Computed values

When rocksalt hafnium monoboride [Fm-3m, no. 225] is calculated with r2SCAN meta-GGA, the magnetization M is 0.00 μB per atom.

We ran r2SCAN meta-GGA on bcc cobalt metal and found that its magnetization M is 1.92 μB per atom. In the lab, it shows a saturation moment per atom of 1.41 μB (bcc).

We ran r2SCAN meta-GGA on Zr4Ni3Ir intermetallic [Pmm2, no. 25] and found that its magnetization M is 0.00 μB per atom.

We ran r2SCAN meta-GGA on A15 Nb3Ge [Pm-3n] (remark: the magnetic order is undecided) and found that its magnetization M is 0.13 μB per atom.

When Cd11Hg12BO24 [C2/m, no. 12] is calculated with r2SCAN meta-GGA, the magnetization M is 0.00 μB per atom.

We ran r2SCAN+rVV10 on PrCuSb2 (praseodymium copper antimonide) [P4/nmm, no. 129] (remark: 4f moments left out) and found that its magnetization M is 0.00 μB per atom. Experimentally, it has a saturation moment per atom of 0.35 μB (layered tetragonal, single crystal, in a saturating field, along c, 3 K, SQUID magnetisation).

We ran r2SCAN meta-GGA on Hf3Au4 intermetallic [I4/mmm, no. 139] and found that its magnetization M is 0.00 μB per atom.

When Zn18TaW17N36 (zinc tantalum tungsten nitride) [P-6m2, no. 187] is calculated with r2SCAN meta-GGA, the magnetization M is 0.00 μB per atom.

When Nb2CH2 [P-3m1, no. 164] is calculated with r2SCAN meta-GGA, the magnetization M is 0.00 μB per atom.

When YBi7In8O24 [P1] is calculated with r2SCANh, the magnetization M is 0.00 μB per atom.

We ran r2SCAN meta-GGA on RbB3O5 [P212121] and found that its magnetization M is 0.00 μB per atom.

When Ti3CBi [Pm-3m, no. 221] is calculated with r2SCAN+rVV10 (remark: the magnetic order is undecided), the magnetization M is 0.48 μB per atom.

We ran r2SCAN+rVV10 on Li2ZrS3 [C2/m] and found that its magnetization M is 0.00 μB per atom.

We ran r2SCAN+rVV10 on NH4SnI3 [Pnma] and found that its magnetization M is 0.00 μB per atom.

When TiNb5C5 [Cm] is calculated with DFT (PBEsol), the magnetization M is 0.00 μB per atom.

We ran r2SCAN meta-GGA on Bi2O2Se (bismuth oxyselenide) [I4/mmm, no. 139] and found that its magnetization M is 0.00 μB per atom.